Simulation summary

| compound | symmetry | system | functional | volume [Å³/atom] | measured |
|---|---|---|---|---|---|
| AlSb | - | ε<sub>biax</sub> = +4.5% in the (001) plane | PET-OMat-S (machine-learned potential) | 31.5 | unstrained AlSb (F-43m): volume = 28.86 Å³/atom (diffraction) |
| TiSi2C3 | P3m1 | +1.5% biaxial strain in the (0001) plane | PET-OMat-S (machine-learned potential) | 11.7 | - |
| MgAgSb | F-43m | - | PBEsol | 22.6 | MgAgSb (I-4c2): volume = 22.27 Å³/atom (diffraction) |
| orthorhombic CaBr<sub>2</sub> | - | - | PBE | 34.1 | volume = 32.74 Å³/atom (diffraction) |
| ordered Sn<sub>0.5</sub>Ge<sub>0.5</sub>O<sub>2</sub> | No. 119 | ε<sub>biax</sub> = -3% in the (100) plane | PET-OMAD-S+D3(BJ) (machine-learned potential) | 11.5 | - |
| defect chalcopyrite CdGa<sub>2</sub>S<sub>4</sub> | No. 82 | under 6 GPa pressure | PBEsol | 19.8 | CdGa2S4 (I-4) at ambient pressure: volume = 22.37 Å³/atom (diffraction) |
| fluorite-type PtGa<sub>2</sub> | - | - | r2SCAN | 17.4 | volume = 17.21 Å³/atom (diffraction) |
| Li<sub>2</sub>MgZnAs<sub>2</sub> | No. 115 | - | PET-OMAD-S (machine-learned potential) | 18.2 | - |
| LaPdPb2 | P4/mmm | - | LDA | 24.4 | - |
| MgCN<sub>2</sub> | No. 166 | ε<sub>biax</sub> = +2.4% in the (0001) plane | PBE | 11.8 | - |
| rock-salt RbCl | No. 225 | under 0.5 GPa pressure | SCAN | 34.7 | RbCl (Fm-3m) at ambient pressure: volume = 35.63 Å³/atom (diffraction) |
| ordered Ta<sub>0.5</sub>Nb<sub>0.5</sub>Mo | No. 35 | - | PBEsol | 16.4 | - |